Compound & Symmetry & Case & expt. & Theory & Remark & Result \\
\hline
MgZn5Se6 & P3m1 & +1.6% biaxial strain in the (10-10) plane & - & CHGNet 0.3.0 (machine-learned potential) & - & volume 24.6 Å³/atom \\
CaMgAsBr & Pmm2, No. 25 & - & - & r2SCANh & - & calculated band gap 1.89 eV \\
Pt3S4Se2 & P-3m1 & +3% biaxial strain in the (0001) plane & - & TPSS & - & calculated band gap 0.00 eV \\
Cd$_{2}$MnZnS$_{4}$ & Cm, No. 8 & - & - & GGA-PBEsol & - & volume 22.5 Å³/atom \\
barium iron tantalate & P4/mmm, No. 123 & - & - & GGA-PBEsol & not the ground state & density 7.690 g/cm³; mean distance to the nearest neighbour 2.132 Å; lattice constant a 3.980 Å; lattice constant c 8.279 Å; mean distance from the Fe site to its 6 nearest neighbours 2.051 Å \\
ordered Sn$_{0.25}$Ge$_{0.375}$Si$_{0.375}$ & Pm, No. 6 & - & - & DFT-LDA & - & volume 24.1 Å³/atom \\
Cu$_{2}$HgHfS$_{4}$ & I$\bar{4}$2m, No. 121 & - & - & GGA-PBEsol & - & hole mass (harmonic mean over directions) 1.040 m_e; shear modulus (Hill average) 15.67 GPa; Young's modulus (Hill average) 44.10 GPa; elastic constant C11 92.79 GPa; elastic constant C12 72.44 GPa \\
InGaSe2 & - & sheet, -0.8% uniaxial strain in its plane, at right angles to a shortest lattice vector & - & HSE06+D3(BJ) & doubtful: the step to a band edge, which was taken from another method's bands, may not hold here & ionization potential 6.36 eV \\
MnNiGeO4 & Imma & - & - & PBE+U & - & formation energy -1.86 eV/atom \\
selenium & Pm$\bar{3}$m, No. 221 & +1.2% biaxial strain in the (001) plane & unstrained Se (P21/c): volume = 29.81 Å³/atom (299 K, diffraction) & GGA-PBEsol & - & volume 22.0 Å³/atom \\
ordered Mg$_{0.5}$Zn$_{0.5}$O & R$\bar{3}$m, No. 166 & +1% uniaxial strain along [1-100] & - & rigid-ion Morse (force field) & - & energy relative to the unstrained cell 0.770 meV/atom; uniaxial stress, positive in tension 2.647 GPa \\
Pb$_{2}$Si$_{2}$CGe$_{3}$ & Pm, No. 6 & - & - & r²SCAN & - & volume 22.8 Å³/atom \\